[r2SCAN] NbO [Pm-3m, #221]: root-mean-square Fermi velocity = 6.18 10⁵ m/s, plasma frequency along a = 5.25 eV, plasma frequency along b = 5.25 eV, plasma frequency along c = 5.25 eV
[DD-RSH-CAM with spin-orbit coupling] Mg3O4Zn [Pm-3m, #221]: computed band gap = 6.17 eV
[r2SCAN] HfTa2 [P63/mmc, #194]: volume = 19.7 Å³ per atom
[r2SCAN] Mo3Si3W2(310) [Ibam, #72]: surface energy = 2.71 J/m²
[r2SCAN+rVV10] cerussite (CO3Pb): formation energy = -1.53 eV per atom; vs experiment: formation enthalpy = -699.2 kJ/mol (cerussite, 298.15 K)
[G₀W₀@r2SCAN] Ga2Te3 [Imm2, #44], start: r²SCAN, carriers: electrons: electron mass by G0W0, in the lightest direction = 0.18 mₑ, electron mass by G0W0, in the heaviest direction = 0.83 mₑ, assured density-of-states mass of the electrons by G0W0 = 0.34 mₑ, complexity factor of the electrons by G0W0 = 3, assured complexity factor of the electrons by G0W0 = 1.7
[Boltzmann equation in the hybrid HSE06] Au2MgO4 [I41/amd, #141]: share of the lattice thermal conductivity that is tunnelling between modes at 300 K by the Boltzmann equation in HSE06 = 1.30 %, ratio of the best direction's lattice thermal conductivity to the worst's at 300 K by the Boltzmann equation in HSE06 = 8.58, lattice thermal conductivity in its worst direction at 300 K by the Boltzmann equation in HSE06 = 5.13 W/(m K), mean width of the phonons, as a share of their frequency, in HSE06 at 300 K = 1.1 %, mean lattice thermal conductivity in HSE06 at 300 K = 31.06 W/(m K)
[Boltzmann equation in r2SCAN] BaRh2Si9 [C2/c, #15]: share of the lattice thermal conductivity that is tunnelling between modes at 300 K by the Boltzmann equation in r2SCAN = 3.42 %, ratio of the lattice thermal conductivity in r2SCAN at 300 K in the best direction to that in the worst = 1.91, lattice thermal conductivity in r2SCAN at 300 K in the worst direction = 3.78 W/(m K), mean width of the phonons, as a share of their frequency, in r2SCAN at 300 K = 0.8 %, mean lattice thermal conductivity at 300 K by the Boltzmann equation in r2SCAN = 5.76 W/(m K)
[r2SCAN] Li3SbO4 [I-43m]: volume = 9.4 Å³ per atom; vs experiment: Li3SbO4 (P2/c): volume = 9.49 Å³/atom (293 K, diffraction)
[DD-RSH-CAM] BaDyCuTe3 [Cmcm] (remark: 4f levels left out): computed excess of the least direct gap over the band gap by DD-RSH-CAM = 0.29 eV
[r2SCAN] Ni7Sn8(10-1) [P2/m, #10], without spin polarization: work function = 4.32 eV
[perturbation theory (r2SCAN)] zinc-blende BePo [F-43m]: electronic permittivity, as AMSET was given it = 8.4
[r2SCAN] AlN2Y [Pna21, #33]: bulk modulus = 155 GPa
[r2SCAN+rVV10] YAgS2 [R3m], (10-11) surface: surface energy = 0.66 J/m²
[r2SCAN, of the electrons alone, at long wavelengths] Ga2S2Te [I41md, #109]: refractive index = 2.415, birefringence = 0.083
[r2SCAN] AsNb5Si2 [I4/mcm, #140]: formation energy = -0.71 eV per atom